lanthanum dititanate pyrochlore, (001) in-plane biaxial strain of +3%; r2SCAN; cell volume per atom: 13.3 Å³/atom [measured: unstrained La2Ti2O7 (P21): volume 12.65 Å³/atom (diffraction)]